First-principles data

1. Al2TeSe (space group Fmmm): MACE-MPA-0 (machine-learned potential) formation energy per atom -0.3 eV/atom
2. GdAgGe2O6 (space group C2/c): PBE+U formation energy per atom -2.3 eV/atom
3. ordered RbCsSe1.5S1.5 (space group Cm): PW91 formation energy per atom -1.0 eV/atom
4. ordered CdS0.8Se0.2 (space group R3m): LAK (remark: doubtful: it includes the strain energy of another functional's geometry) formation energy per atom -0.9 eV/atom
5. Hg6SeS2Te3 (space group P31m): DFT (PBE) formation energy per atom -0.1 eV/atom
6. ordered Ta0.75Nb0.25P (space group Pmm2): DFT (PBE) formation energy per atom -1.0 eV/atom
7. MgCd2ZnS4 (space group Pmmm): r2SCAN meta-GGA formation energy per atom -0.9 eV/atom
8. Tm5Ni6In11 (space group Cmmm): DFT (PBE) formation energy per atom -0.4 eV/atom
9. Ba2FeNbO6 (space group P4/mmm), started as P4/mmm: DFT-LDA (remark: not the ground state; doubtful: it includes the strain energy of another functional's geometry) formation energy per atom -3.0 eV/atom
10. L12 AuCu3: rSCAN formation energy per atom 0.0 eV/atom [experimental value: formation enthalpy -29 kJ/mol (320 K)]
11. ScInO3 (space group R32), R32 order with 12% unlike pairs: DFT (PBEsol) formation energy per atom -2.6 eV/atom
12. M'-type YTaO4, started as P2/c: r2SCAN+rVV10 (remark: doubtful: it includes the strain energy of another functional's geometry) formation energy per atom -3.7 eV/atom [experimental value: formation enthalpy -2067 kJ/mol, or -3.571 eV/atom (M' monoclinic, powder, 298 K, oxide melt solution calorimetry with literature oxide enthalpies)]